Calculated properties

Compound  Symmetry  Functional  Remark  Bulk modulus divided by modulus of rigidity  Longitudinal sound velocity v_L [km s⁻¹]  Transverse speed of sound [km s⁻¹]  Average sound velocity [km s⁻¹]  Debye temp. [K]  Glass limit of κ_lat [W/m-K]  observed
Li3N  P6/mmm  r²SCAN  -  1.54  8.89  5.25  5.81  781  2.2  Debye temperature 670 K (alpha, hexagonal, single crystal, calorimetric, heat-pulse relaxation calorimetry)
La8RuAg2C  P-1, No. 2  r²SCAN  metallic, and in good metals electrons carry most of the heat  2.56  2.94  1.49  1.67  158  0.33  -
Ba2RuZnN  P4/mmm, No. 123  r2SCAN+rVV10  metallic, and in good metals electrons carry most of the heat  2.04  4.11  2.24  2.50  255  0.56  -
MgHfO3  R3c, No. 161  r²SCAN  -  1.75  6.43  3.66  4.06  538  1.5  -